Computed values

Hf3SSe5 [P3m1], V_Se⁰ (site 3 of 5), 63-site supercell | PBE+D3(BJ) (remark: doubtful: the moment doesn't fit the electron count, so bands are partly filled on this k-mesh) | net μ_spin per cell 0.577 μB | maximum site-projected spin moment 0.038 μB
PbSe [Cmcm], sheet, 3 layers | PBE0@PBE | calculated E_gap 2.06 eV [measured: bulk PbSe (cubic, Fm-3m): band gap 0.28 eV (direct)]
(11-20)-oriented BeSnAs2 surface [R3m], 7.9 Å thick film | LDA | calculated lowest direct band-gap energy E_dir 0.474 eV
Mg2ZnO3 [C2/m], (100) surface, 19.2 Å film | MACE-MPA-0 (machine-learned potential) | E_surf 0.68 J m-2
HfTiGe2Si2 [C2], (100) surface, 6.5 Å film | PBE (remark: doubtful: it includes the strain energy of another functional's geometry) | E_surf 1.58 J m-2
(11-20)-oriented ordered GaP0.5As0.5 surface [P3m1], 5.9 Å thick film | PBEsol | calculated E_gap 0.85 eV [measured: bulk GaP0.5As0.5 (alloy, F-43m): band gap 2.0 eV (300 K)]
AgP2 [P2_1/c] | PBEsol | V/N 18.3 Å³/atom [measured: volume 18.76 Å³/atom (diffraction)]
HfTi2N3 [P-3m1], Sn_Ti, 1 of 8 replaced | PBEsol | near-Fermi-level density of states (DOS, window half-width ≈ 0.4 eV) 0.398 states/eV per atom
Na2Bi2SeS3 [Imm2] | LDA (remark: doubtful: the k-points may have missed a band edge, or a crossing of bands) | reciprocal of the direction-averaged inverse hole effective mass 0.116 m₀
C15 TaV2, H_i⁰, 24-atom cell, V-rich growth conditions | r2SCAN | defect formation enthalpy ΔH_f -0.80 eV
TiN [I4/mmm], V_N⁰, N-rich chemical potentials, 32 atoms per supercell, biaxial ε_∥ = -4.5% in (001) | PBEsol (remark: doubtful: it includes the strain energy of another functional's geometry) | defect formation enthalpy ΔH_f 2.44 eV
ordered ZnS0.8Se0.2 [R3m] | PBE | calculated E_gap 1.46 eV